Experimentally, MgS (Fm-3m) has a volume of 17.61 Å³/atom (diffraction). Within r2SCAN+rVV10, magnesium sulfide (F-43m, No. 216) is found to have a volume of 22.4 Å³ per atom.

AgAl (Cmmm) was studied in DFT-PBE, where its density of states within about 0.2 eV of the Fermi level equals 0.283 states/eV per atom and its mean Fermi velocity equals 10.71 10⁵ m/s.

Fe5CuSe6 (P-3m1, No. 164) (-3% uniaxial strain along [11-20]) was studied in RPBE, where its density of states within about 0.4 eV of the Fermi level equals 0.950 states/eV per atom, its spin polarisation near the Fermi level equals -30.90 % and its largest spin moment on one atom equals 2.142 μB.

Within DFT-PBEsol, Li2I3 (R-3c, No. 167) is found to have a volume of 28.8 Å³ per atom.

BiLiH6 (R-3, No. 148) was studied in PET-MAD-S 1.6 (machine-learned potential), where its formation energy equals 0.52 eV per atom.

VTiO4 (Pmmm, No. 47) (-1% biaxial strain in the (001) plane) was studied in CHGNet 0.3.0 (machine-learned potential), where its volume equals 10.4 Å³ per atom.

As measured, unstrained Ti (P63/mmc) has a band gap of 0 eV (a metal, no gap). Within DFT (r2SCAN), α-titanium (+1.5% biaxial strain in the (0001) plane, other dimensions held) is found to have a calculated band gap of 0.00 eV.

Ti2VCN2 (C2/m) (Immm order) was studied in DFT-PBEsol, where its volume equals 9.2 Å³ per atom.

Experiment gives ScAlO3 (perovskite, Pnma) a density of 4.28 g/cm³. scandium aluminate (Cm, No. 8) was studied in DFT (r2SCAN), where its lattice constant a equals 11.73 Å, its lattice constant b equals 3.029 Å, its lattice constant c equals 6.323 Å, its density equals 3.707 g/cm³, its mean distance to the nearest neighbour equals 1.886 Å and its β of the conventional cell equals 107.0 °.

Measurements on HfN (Fm-3m) find a shear modulus of 174 GPa (rock salt), a Young's modulus of 498 GPa (rock salt, orientation average from single-crystal elastic constants), a Debye temperature of 421 K (B1, calorimetric, computed per mole of metal atoms only, low-temperature specific heat) and a C11 of 679 GPa (rock salt). delta-hafnium nitride was studied in DFT-PBEsol, where its density of states within about 0.4 eV of the Fermi level equals 0.288 states/eV per atom, its shear modulus (Hill average) equals 168.8 GPa, its Young's modulus (Hill average) equals 423.0 GPa, its transverse speed of sound in a polycrystal equals 3.470 km/s, its elastic Debye temperature equals 509.7 K and its elastic constant C11 equals 518.8 GPa.

Zr8O13 (R-3, No. 148) was studied in AM05, where its calculated smallest direct gap equals 0.805 eV.

Within PBE+D3(BJ), a sheet of gallium selenide is found to have an electron affinity of 3.88 eV.

A sheet of lithium bromide (+1.6% biaxial strain in its plane) was studied in PBE+D4, where its lowest optical phonon at the zone centre (negative if imaginary) equals 62.24 cm⁻¹.

ZnHgBeTe3 (Cm, No. 8) was studied in MACE-MPA-0+D3(BJ) (machine-learned potential), where its bulk modulus equals 53 GPa.

diplatinum silicide (P-62m, No. 189) (-3% uniaxial strain along [1-100]) was studied in DFT-PBEsol, where its mean transverse strain equals 1.568 %.

Within DFT (r2SCAN), AlP3N4 (Pmm2, No. 25) is found to have a density of states within about 0.2 eV of the Fermi level of 0.260 states/eV per atom.

Within DFT (r2SCAN), GaTlTeSe (P4/mbm, No. 127) is found to have an electron effective mass of 0.50 electron masses.

Within DFT (LDA), ordered Ta0.5Nb0.5P (Imm2, No. 44) is found to have a lowest optical phonon at the zone centre (negative if imaginary) of 165.3 cm⁻¹.

Within PET-OMAD-S (machine-learned potential), Cd2MgSe3 (P21, No. 4) (-0.5% uniaxial strain along [010]) is found to have a volume of 27.4 Å³ per atom.

Within DFT-PBEsol, zinc tin antimonide (I-42d, No. 122) (+1.6% uniaxial strain along [001], other dimensions held) is found to have an energy relative to the unstrained cell of 1.600 meV/atom and a uniaxial stress, positive in tension of 1.097 GPa.

Ti2V2Si3Hf (Pm, No. 6) was studied in DFT-PBE, where its volume equals 15.0 Å³ per atom.

Cd2Hf (Fd-3m, No. 227) was studied in PET-OMat-S (machine-learned potential) (remark: without LO-TO splitting), where its highest zone-center phonon equals 245 cm⁻¹.

Within DFT-PBE, ordered In0.25Al0.75P (R3m, No. 160) (+0.75% biaxial strain in the (10-10) plane) is found to have a lattice constant c of 39.26 Å, a density of 2.966 g/cm³, a mean distance to the nearest neighbour of 2.409 Å, a shortest distance from In to its first shell of neighbours of 2.508 Å, a longest distance from In to its first shell of neighbours of 2.586 Å and a strain normal to the (10-10) plane of -0.494 %.

Ag7In3 (P3m1) (-0.75% biaxial strain in the (0001) plane) was studied in DFT (LDA) (remark: doubtful), where its energy relative to the unstrained cell equals 1.030 meV/atom.